First-principles data

## 3C-SiC (F-43m, cubic)
optB88-vdW results
average volume per atom: 10.5 Å³ per atom
experimental value: volume 10.35 Å³/atom (diffraction)

## Mg3ZnTe2Se2 (Cmmm, orthorhombic)
r2SCAN results
average volume per atom: 23.1 Å³ per atom

## cubic BaCl2
PBE results
average volume per atom: 33.6 Å³ per atom
experimental value: volume 32.95 Å³/atom (diffraction)

## ZrTiSn2 (Pmn21)
PET-MAD-S 1.6 (machine-learned potential) results
average volume per atom: 21.8 Å³ per atom

## ordered SnS0.5Se0.5 (R-3m, rhombohedral)
PET-OMAD-S (machine-learned potential) results
average volume per atom: 24.9 Å³ per atom

## YAlO3 (R-3c)
PBE results
average volume per atom: 10.4 Å³ per atom
experimental value: YAlO3 (P63/mmc): volume 12.34 Å³/atom (diffraction)

## Mn6MgInC2 (Fm-3m, cubic)
PBEsol results
average volume per atom: 11.4 Å³ per atom

## NaAgAu2F8 (I422, tetragonal)
PBEsol+D3(BJ) results
average volume per atom: 13.7 Å³ per atom

## L12 MnNi3
PET-OMat-S (machine-learned potential) results
average volume per atom: 11.2 Å³ per atom
experimental value: volume 11.60 Å³/atom (diffraction)

## fcc Ag
PBE results
average volume per atom: 17.8 Å³ per atom
experimental value: volume 16.87 Å³/atom (diffraction)

## Ba4TeSe3 (Pm-3m)
PBE+D4 results
average volume per atom: 37.6 Å³ per atom

## Sb2SeTe2 (R3m, rhombohedral)
LDA results
average volume per atom: 29.2 Å³ per atom
experimental value: Sb2SeTe2 (R-3m): volume 30.32 Å³/atom (302 K, diffraction)